Crystal	Space group	System	Method	Remark	Result	experimental value
K2HgSnS4	I-42m, No. 121	-	r2SCAN+rVV10	-	V/N 25.1 Å³ per atom	-
TlGa3N4	I-42m, No. 121	(105)-oriented surface	DFT-r2SCAN	may be polar	surface energy σ 1.79 J/m²	-
InGa4Sb5	Cmc21	-	DFT-HSE06	-	calculated Eg^dir 0.61 eV; calculated Eg^SOC 0.36 eV; density ρ 5.54 g/cm³; energy above the convex hull of competing phases 17 meV per atom	-
Ti33Ge2Si13	F222	-	DFT-r2SCAN	-	net magnetic moment μ 0.01 μB per atom	-
Re3Al2Si4	Fmmm, No. 69	-	DFT-r2SCAN	-	modulus of rigidity (G) 141 GPa; Young's modulus of elasticity 352 GPa	-
NaAg3Ge2O6	P6_322, No. 182	gap: HSE06, wavelength: 589, thickness: 500	r2SCAN with independent particles and HSE06's gap	-	polarization-dependent absorption edge shift 0.16 eV; absorption coefficient at 589 nm 0.01 per μm; photovoltaic efficiency limit for an absorber thickness of 500 nm 4.6 %; electronic contribution to the relative permittivity at the independent-particle level 4.92	-
Ta2Te3	C2/m, No. 12	-	r2SCAN+rVV10	-	V/N 26.5 Å³ per atom	volume 25.83 Å³/atom (diffraction)
ScInSe2	R-3m	-	r2SCAN+rVV10	-	formation energy from the elements -1.20 eV atom⁻¹	-
Li2Ba2Mg2Al2GeSiN8	P-4, No. 81	-	DFT-r2SCAN	-	net magnetic moment μ 0.00 μB per atom	-
Lu8Zr7N6	R3m, No. 160	-	DFT-r2SCAN	-	V/N 18.2 Å³ per atom	-
PdW18S35	P3m1, No. 156	-	vdW-DF3-opt2	-	calculated energy band gap 0.98 eV	-
Ca6RhCu5As6	P-62m	-	DFT-HSE06	-	net magnetic moment μ 0.00 μB per atom	-
CsPrTe2	R-3m, No. 166	-	r2SCAN+rVV10	4f moments left out	net magnetic moment μ 0.00 μB per atom	-
La3Bi5O12	P2_1, No. 4	-	r2SCAN+U	-	net magnetic moment μ 0.00 μB per atom	-
datolite-type GdGeBO5	-	-	DFT-r2SCAN	-	density ρ 5.80 g/cm³; energy above the convex hull of competing phases 7 meV per atom; cohesive energy of the solid 6.25 eV atom⁻¹	-
MgScReN4	Pnma, No. 62	-	DFT-HSE06	-	calculated energy band gap 3.11 eV	-
Ni3CuZn4	P4/mmm, No. 123	(100)-oriented surface, treated as non-magnetic	DFT-r2SCAN	-	surface energy σ 1.75 J/m²	-
Ti28Au12Si2C21	P-1	-	DFT-r2SCAN	-	density ρ 8.29 g/cm³; energy above the convex hull of competing phases 18 meV per atom; cohesive energy of the solid 6.23 eV atom⁻¹; total density of states (TDOS) at EF 0.43 per eV per atom	-
HfRuIrIn	P42/mmc	(113) surface	DFT-r2SCAN	-	surface energy σ 2.29 J/m²	-
Pd5Se2	C2/c, No. 15	-	DFT-r2SCAN	-	formation energy from the elements -0.20 eV atom⁻¹	-
NbS	I4_1md, No. 109	-	r2SCAN+rVV10	-	density ρ 6.69 g/cm³; energy above the convex hull of competing phases 40 meV per atom; cohesive energy of the solid 6.05 eV atom⁻¹; total density of states (TDOS) at EF 0.52 per eV per atom	-
ordered Sb2Se1.5S1.5	Pmc2_1, No. 26	-	r2SCAN+rVV10	-	formation energy from the elements -0.30 eV atom⁻¹	-
Li3VO4	I-42m, No. 121	(213)-oriented surface	DFT-r2SCAN	may be polar	surface energy σ 0.97 J/m²	-
Ni3Mn3V4O16	C222_1, No. 20	-	r2SCAN+U	-	density ρ 4.53 g/cm³; energy above the convex hull of competing phases 14 meV per atom	-
ZrNi4Sn	F-43m, No. 216	(110)-oriented surface	DFT-r2SCAN	-	WF 4.28 eV	-
Sr2MgCdAs2Te	R3m, No. 160	-	r2SCAN+rVV10	-	net magnetic moment μ 0.00 μB per atom	-
Ti20S21	Pmm2	-	r2SCAN+D3	-	exfoliation energy per unit area 44.9 meV/Å²; exfoliation energy E_exf (dispersion term omitted) 9.6 meV/Å²	-
Sr2FeTiO6	I4/m, No. 87	-	DFT-r2SCAN	-	V/N 11.7 Å³ per atom	-
SnGe2Si	Pna21	-	DFT-r2SCAN	-	bulk modulus B0 68 GPa	-
Mo2Tc2C3	P63/mmc	(0001) surface	DFT-r2SCAN	-	WF 4.34 eV	-
Sn(PO4)(OH)·H2O	P-1	(001) surface	DFT-r2SCAN	-	ionization energy 6.45 eV	-
CuZnAl	F-43m	(211) surface	DFT-r2SCAN	-	surface energy σ 1.01 J/m²	-